First-principles data

[PBE] zinc-blende CuCl: volume per atom = 20.1 A^3/atom [lab value: volume = 19.90 Å³/atom (diffraction)]
[SevenNet-l3i5 (machine-learned potential)] Zn2SSe [P3m1], +1% biaxial strain in the (0001) plane: strain-induced change in total energy = 1.641 meV/atom, average in-plane normal stress (+ tensile, − compressive) = 1.178 GPa
[PBEsol] Pb2ZnReO6 [#225], in the unit cell of Ba2ZnReO6: N(E) within ~0.2 eV of EF = 0.393 states/eV per atom, largest atomic spin magnetic moment = 0.000 μ_B
[PBEsol] In2PSb [R-3m], +3% biaxial strain in the (0001) plane: theoretical bandgap = 0.00 eV